Calculated properties

| crystal | symmetry | case | method | remark | result | observed |
|---|---|---|---|---|---|---|
| ZnCuLiTe2 | R3m, #160 | - | HSE06 | - | total magnetic moment per atom 0.0 μB per atom | - |
| Ti3Ge3Sb2As | P4/nmm, #129 | - | r2SCAN | - | enthalpy of formation -0.5 eV/atom | - |
| V7YO19 | P63mc, #186 | - | r2SCAN | - | atomic volume 20 Å³ per atom | - |
| CBTS | P3121, #152 | - | an optimally tuned hybrid with spin-orbit coupling | - | calculated band gap 1.8 eV | band gap 1.96 eV (powder) |
| barium triselenide | P-421m, #113 | - | r2SCAN+rVV10 | - | atomic volume 28 Å³ per atom | volume 28.15 Å³/atom (diffraction) |
| copper titanate | P-1, #2 | start: r²SCAN | G0W0 from r2SCAN | - | G0W0 quasiparticle band gap (r2SCAN starting point) 2.51 eV; minimum spin-conserving direct band gap (r2SCAN+G0W0) 2.65 eV; CBM exchange splitting ΔE_ex (G₀W₀/r²SCAN) 0.00 eV; energy separation between the spin-up and spin-down valence band maxima in single-shot GW starting from r2SCAN 0.00 eV | - |
| Al4Mo | Im-3m, #229 | - | r2SCAN | - | atomic volume 20 Å³ per atom | - |
| AlZn5Re(101) surface | Immm, #71 | - | RPBE | - | RPBE ΔE_ads(*Cl) -1.71 eV | - |
| Ti9C6Bi2 | C2/m, #12 | - | r2SCAN | - | bulk modulus 146 GPa | - |
| NiAs-type titanium monoantimonide | P63/mmc, #194 | - | r2SCAN | - | calculated band gap 0.0 eV | - |
| SnBeZnSiN4(230) surface | Pc, #7 | - | r2SCAN | may be polar | surface energy per unit area 1.9 J/m2 | - |
| V3TaTi2C4 | R-3m, #166 | - | r2SCAN | - | shear modulus of elasticity 151 GPa; Young's modulus E 375 GPa | - |